C4H8CdO6 (P21/c): calculated and measured properties

### Volume
| source | value | notes |
|---|---|---|
| r2SCAN+rVV10 | 8.77 Å³/atom | calculated |
| measured | 9.97 Å³/atom | 293 K, diffraction |